compound  space group  case  method  result  lab value
TiTaCo6  P4/mmm  -2% uniaxial strain along [100]  PET-OMat-S (machine-learned potential)  volume per atom 12 Å3/atom  -
TiIn3O6  R3  -  PBE+U  N(E) within ~0.2 eV of EF 0.254 states/eV per atom; spin polarization around the Fermi energy 73.41 %; largest local spin magnetic moment μ_spin 0.483 μB  -
monoclinic magnesium  C2/m, #12  -  DFT (LDA)  calculated energy band gap 0.0 eV  Mg (P63/mmc): band gap 0 eV (a metal, no gap)
Ga2SiO5  Pnnm  +0.5% biaxial strain in the (010) plane  DFT-PBE  largest O–ligand distance in the first coordination shell 1.913 Å; strain component in the direction normal to (010) -0.411 %  -